DFT results

Compound & Space group & Case & lab value & Functional & Remark & Result \\
\hline
ordered Ta$_{0.5}$Nb$_{0.5}$C & #123 & (110) biaxial strain, ε = +2% & - & PET-OMat-S (machine-learned potential) & - & volume per atom 11.7 A^3/atom \\
HfSiC$_{2}$ & #160 & - & - & PBEsol & doubtful & harmonic average of the effective mass of holes over crystal directions 1.252 m_0 \\
SnPtS2Se2 & P3m1 & - & - & HSE06@PBE & - & theoretical VBM–CBM gap 0.74 eV \\
LiAg$_{2}$H$_{6}$ & #150 & - & - & PBEsol & - & volume per atom 8.9 A^3/atom \\
ordered CdSe$_{0.25}$Te$_{0.75}$ & #8 & - & - & PBEsol & - & density 5.772 g/cm3; average nearest-neighbor distance ⟨d$_{NN}$⟩ 2.730 Å; lattice parameter along the a axis 16.75 Å; unit-cell edge length b 4.527 Å; c-axis length 7.820 Å; interaxial angle β in the conventional cell 117.8 deg \\
C15 ZrV$_{2}$ & - & (001) biaxial strain, ε = -2.4% & unstrained ZrV2 (Fd-3m): volume = 17.01 Å³/atom (diffraction) & r2SCAN & - & volume per atom 16.4 A^3/atom \\
AlWMo & #44 & 8 GPa & - & PBE & - & electronic density of states near the Fermi level (within about 0.2 eV) 0.619 states/eV per atom; average v$_{F}$ 4.981 10⁵ m/s \\
Al$_{2}$Pt & #123 & - & Al2Pt (Fm-3m): band gap = 0 eV (a metal, no gap) & SCAN & - & theoretical VBM–CBM gap 0.00 eV \\